Zr2BiKO6 (R3)
functional: HSE06
elastic constant C33: 155.1 GPa
elastic constant C44: 61.30 GPa
VRH Poisson's ratio: 0.209
polycrystalline longitudinal sound velocity: 5.432 km s⁻¹
transverse acoustic velocity vT in polycrystalline form: 3.295 km s⁻¹
Debye temperature ΘD from the average sound velocity: 446.0 K

W2RuPt (P4/mmm)
functional: HSE03
remark: doubtful
electronic DOS in a window of about ±0.2 eV centered on the Fermi energy: 0.383 states/eV per atom

Pt3Pd3Ge8 (P2/m), P2/m order with 0% unlike pairs
functional: r2SCAN
electronic DOS in a window of about ±0.4 eV centered on the Fermi energy: 0.337 states/eV per atom
E − E(P2/m order, 100% unlike pairs): 5.177 meV/atom

Si2H7N3O2 (P-1)
functional: rVV10
cell volume per atom: 10.7 Å³ per atom

C2H5N3O3 (Cc), at 1 GPa
functional: HISS
calculated direct gap Eg,dir: 5.492 eV

Bi2OsLiO6 (R3)
functional: r2SCAN
net magnetization: 0.30 μB per atom

LuYO3 (Pnma), +3% biaxial strain in the (100) plane
functional: MACE-MPA-0 (machine-learned potential)
cell volume per atom: 14.2 Å³ per atom

Sc6SnGeS4 (C2/m)
functional: LDA
electronic DOS in a window of about ±0.4 eV centered on the Fermi energy: 0.557 states/eV per atom

AlW2Nb (I4/mmm)
functional: HSE12s
electronic DOS in a window of about ±0.4 eV centered on the Fermi energy: 0.779 states/eV per atom

Sr3GeO (Pnma), -1.2% uniaxial strain along [010]
functional: PBEsol
cell volume per atom: 25.1 Å³ per atom
lab value: unstrained Sr3GeO (Pnma): volume = 25.73 Å³/atom (diffraction)

SrMg2Cd2 (I4/mmm)
functional: r2SCAN
E_f: -0.23 eV atom⁻¹

Ag2Li2TiS4 (Cm)
functional: PBE0
calculated band-gap energy: 3.36 eV

CuCaO2 (Cmmm), at 16 GPa
functional: PBEsol
cell volume per atom: 10.4 Å³ per atom

AgY5Se8 (I-4)
functional: PBEsol
strong optical absorption onset E_onset at 10 μm⁻¹: 1.990 eV
reflectance at 589 nm: 39.61 %
real refractive index (589 nm): 4.297
extinction coefficient at 589 nm: 0.635
real refractive index (193 nm): 1.777
extinction coefficient at 193 nm: 2.253

C3Br3N3 (C2/c), on the lattice of C3Cl3N3
functional: HSE06+D3(BJ)
remark: doubtful
electron effective mass m*: 1.56 m_0

Ga5AgCu3 (I-4m2)
functional: r2SCAN
ρ: 7.382 g/cc
average distance from each atom to its closest neighbor: 2.485 Å
a: 4.079 Å
c lattice constant: 17.50 Å
average distance from the Ga site to its first coordination shell: 2.644 Å

hcp aluminum, +1.8% shear strain between [0001] and [11-20]
functional: HSEsol
electronic DOS in a window of about ±0.2 eV centered on the Fermi energy: 0.357 states/eV per atom
average electron speed at the Fermi level: 16.60 10⁵ m/s

NbTaAg2O6 (R3)
functional: PBEsol
harmonic mean of the directional hole effective masses: 1.676 m_0

AlAg2 (Immm)
functional: OFR2
calculated band-gap energy: 0.00 eV

Cs2LiAlH6 (Fm-3m)
functional: PBEsol
E_f: -0.27 eV atom⁻¹

InZn2La4 (R-3m)
functional: HSE06
remark: without LO-TO splitting
highest phonon wavenumber at q = 0 (without LO–TO splitting): 132 cm-1

RuNiPtTi (F-43m)
functional: PBEsol
E_f: -0.23 eV atom⁻¹

Zn2PdIr2FeTi2 (P-4m2)
functional: r2SCAN
remark: without LO-TO splitting
highest phonon wavenumber at q = 0 (without LO–TO splitting): 320 cm-1

C26H17F2NO4 (P-1), at 4 GPa
functional: HSE06+D3(BJ)
remark: doubtful: the cell isn't fully relaxed; without LO-TO splitting
highest phonon wavenumber at q = 0 (without LO–TO splitting): 3325 cm-1